First-principles data

| Crystal | Symmetry | Functional | Remark | Bulk modulus [GPa] | experimental value |
|---|---|---|---|---|---|
| Ta8CN7 | Fm-3m | r2SCAN | - | 341 | - |
| LaCO | C2/m, No. 12 | r2SCAN | - | 89 | - |
| NiV4S8 | C2/m | r2SCAN | In frozen waves, with the same functional and other k-points, the mode nearest to the one at 245i cm⁻¹ lies at 286i, so that frequency is doubtful | 65 | - |
| La5Si3O | I4/mcm, No. 140 | r2SCAN | - | 56 | - |
| Ba2ZnTeO6 | R-3m | r2SCAN | - | 117 | bulk modulus 108 GPa (12-layer polytype, powder, synchrotron X-ray diffraction in a diamond anvil cell with neon) |
| Ti2Co | Fd-3m | r2SCAN | - | 146 | - |
| LaNiSb2 | P4/nmm, No. 129 | r2SCAN | - | 73 | - |
| PdF3 | R-3c, No. 167 | r2SCAN | In frozen waves, with the same functional and other k-points, the mode nearest to the one at 531i cm⁻¹ lies at 493i, so that frequency is doubtful; In frozen waves, with the same functional and other k-points, the mode nearest to the one at 197i cm⁻¹ lies at 111i, so that frequency is doubtful | 36 | - |
| BiNbO4 | Cmc2_1, No. 36 | r2SCAN | - | 71 | - |
| tetragonal InTe | I4/mcm, No. 140 | r2SCAN+rVV10 | - | 25 | bulk modulus 28.7 GPa (high-pressure diffraction) |
| WO3 | P-42_1m, No. 113 | r2SCAN | - | 161 | WO3 (P21/c): bulk modulus 27 GPa |
| Sr2WO5 | Pnma, No. 62 | r2SCAN | - | 102 | - |